Computed values

[PBE] Pt2PdCs6 (space group #63): formation energy = 0.0 eV per atom
[r2SCAN+U] RuCoF6 (space group #148): formation energy = -2.1 eV per atom
[r2SCAN+rVV10] PdSi2Se5 (space group Cm): formation energy = -0.5 eV per atom
[PBE] MgEr2Te4 (space group #227): formation energy = -1.2 eV per atom
[r²SCAN] CoFe3Lu2 (space group #166): formation energy = -0.2 eV per atom
[PBE] CuMn2O4 (copper manganite) (space group #227): formation energy = -1.4 eV per atom
[r2SCAN+rVV10] Cs2CrCl4 (space group Cmce): formation energy = -2.0 eV per atom
[r²SCAN] Sn3SrCs4Se9 (space group #146): formation energy = -1.2 eV per atom
[r²SCAN] Eu2Nb5O9 (space group P4/mmm): formation energy = -2.8 eV per atom
[r2SCAN+D4] AsF3 (arsenic trifluoride) (space group #62): formation energy = -2.3 eV per atom
[r²SCAN] Sc3RhC4 (space group C2/m): formation energy = -0.6 eV per atom
[r²SCAN] Zn4NaSb3 (space group #166): formation energy = -0.2 eV per atom
[r2SCAN+U] FeHPO4 (space group #4): formation energy = -2.0 eV per atom
[r2SCAN+D4] H6P2O5Cl2 (space group #1): formation energy = -1.2 eV per atom
[PBE] RbFeAl2F9 (space group Cmmm): formation energy = -3.1 eV per atom
[r²SCAN] Ba(BF4)2 (barium tetrafluoroborate) (space group #12): formation energy = -3.5 eV per atom
[r²SCAN] tetragonal GaPtMn2 (space group #119): formation energy = -0.5 eV per atom
[r2SCAN+rVV10] SnCa4SBr2 (space group #66): formation energy = -1.7 eV per atom
[r2SCAN+rVV10] Mg3NF3 (space group Pm-3m): formation energy = -2.9 eV per atom
[r²SCAN] Li2CuO2 (lithium cuprate) (space group #2): formation energy = -1.5 eV per atom; vs expt.: Li2CuO2 (Immm): formation enthalpy -780.6 kJ/mol (powder, 298 K, HCl solution calorimetry at room temperature)
[r²SCAN] Sm5Ge3C (space group #193): formation energy = -0.8 eV per atom
[r2SCAN+U] FeNiF6 (space group #2): formation energy = -2.2 eV per atom
[r2SCAN+rVV10] Ba3Li2C6S4 (space group #166): formation energy = -1.2 eV per atom
[r²SCAN] Hf3Co2PdSn3 (space group P-62m): formation energy = -0.4 eV per atom